DFT results

When YNiBO<sub>4</sub> (space group No. 62) is calculated with PBE+U, the highest spin moment of any atom is 1.810 μB.
When PbRuO2S (space group P4/mmm) is calculated with WC (remark: doubtful), the highest spin moment of any atom is 0.166 μB.
We ran LDA on Mn2Sb2O5 (space group P-3m1) and found that its highest spin moment of any atom is 4.276 μB.
When TaV<sub>3</sub>O<sub>8</sub> (space group No. 65) (under biaxial strain of -1.6% in the (100) plane) is calculated with PBE, the highest spin moment of any atom is 1.337 μB.
When LiNbO3-type TiFeO<sub>3</sub> is calculated with PBE (remark: not the ground state), the highest spin moment of any atom is 3.627 μB. Experiment gives TiFeO3 (R-3) an ordered moment of 4 μB (for Fe, approximate, neutron diffraction).
We ran PBE on CaLaRu<sub>2</sub>O<sub>6</sub> (space group No. 225) (remark: doubtful) and found that its highest spin moment of any atom is 0.793 μB.
We ran r2SCAN on MnGaAl<sub>3</sub>O<sub>7</sub> (space group No. 67) and found that its highest spin moment of any atom is 4.670 μB.
We ran HSE06 on a two-dimensional crystal of CrGaBr<sub>6</sub> and found that its highest spin moment of any atom is 3.055 μB.
When V4TlO8 (space group P1) is calculated with r2SCAN, the highest spin moment of any atom is 1.680 μB.
When MnAl<sub>2</sub>Te<sub>4</sub> (space group No. 42) (under biaxial strain of -0.8% in the (001) plane) is calculated with PBEsol, the highest spin moment of any atom is 3.985 μB.
We ran PBE on Ti<sub>4</sub>V<sub>4</sub>CN<sub>7</sub> (space group No. 38) (remark: doubtful) and found that its highest spin moment of any atom is 0.826 μB.
We ran PBE+U on CaLa<sub>2</sub>FeO<sub>6</sub> (space group No. 148) (under uniaxial strain of +0.5% in the [0001] direction) and found that its highest spin moment of any atom is 3.732 μB.
When manganese sulfide (space group No. 166) (under biaxial strain of +3% in the (10-10) plane) is calculated with revPBE, the highest spin moment of any atom is 4.308 μB. In experiments on unstrained MnS (α, Fm-3m), the ordered moment is 5 μB (for Mn, low temperature, neutron diffraction).
When Zr<sub>2</sub>Fe<sub>12</sub>P<sub>7</sub> (space group No. 174) is calculated with PBE, the highest spin moment of any atom is 1.150 μB.
We ran HSE06 on VFeP2S6 (space group C2) (at 1 GPa) and found that its highest spin moment of any atom is 3.445 μB.
When V2WMoTe8 (space group P-6m2) is calculated with r2SCAN+rVV10, the highest spin moment of any atom is 1.202 μB.
When Li<sub>4</sub>RuCo<sub>3</sub>O<sub>8</sub> (space group No. 166) is calculated with r2SCAN, the highest spin moment of any atom is 0.642 μB.
When copper(II) gallate (space group No. 227) (keeping the MnGa<sub>2</sub>O<sub>4</sub> lattice) is calculated with PBE, the highest spin moment of any atom is 0.570 μB.
When Ni (space group Fm-3m) (spins alternating (111) planes) is calculated with PBE, the highest spin moment of any atom is 0.269 μB and the relative energy E<sub>rel</sub> (FM-initialized state taken as zero) is 52.79 meV per Ni atom. As measured, Ni (Fm-3m) has an ordered moment of 0.6 μB (for Ni, reduced to saturation at 0 K).
When ordered Zr<sub>0.5</sub>Ti<sub>0.5</sub>VO<sub>4</sub> (space group No. 8) is calculated with PBEsol, the highest spin moment of any atom is 0.643 μB.
We ran r2SCAN on a two-dimensional crystal of NiClI and found that its highest spin moment of any atom is 1.484 μB.
We ran r2SCAN on V3Mn3O8 (space group R-3m) and found that its highest spin moment of any atom is 4.460 μB.
When ordered Na<sub>0.5</sub>Li<sub>0.5</sub>MnO<sub>2</sub> (space group No. 3) is calculated with HSEsol, the highest spin moment of any atom is 3.709 μB.
We ran r2SCAN on BiCo2NaO6 (space group P4mm) and found that its highest spin moment of any atom is 2.970 μB.